formula & space group & theory & mean atomic volume [Å³/atom] & measured \\
\hline
Ta3Ge2 & P4/mbm & PBEsol & 16.2 & - \\
Cu3In2GaSe6 & C2 & r²SCAN & 23.6 & - \\
Zn2VN3 & Cmc21 & r2SCAN+rVV10 & 11.4 & - \\
Sr4IrZn3 & Pm & r²SCAN & 29.5 & - \\
Hg2CdSe2S & Cmc21 & r²SCAN & 28.1 & - \\
Ba2GdInSe5 & Cmc21 & r²SCAN & 30.6 & volume 29.57 Å³/atom (153 K, diffraction) \\
Mg2HgZn2Se5 & Cm & r2SCAN+rVV10 & 25.0 & - \\
Ca7Hf12SnO32 & Cm & r²SCAN & 14.2 & - \\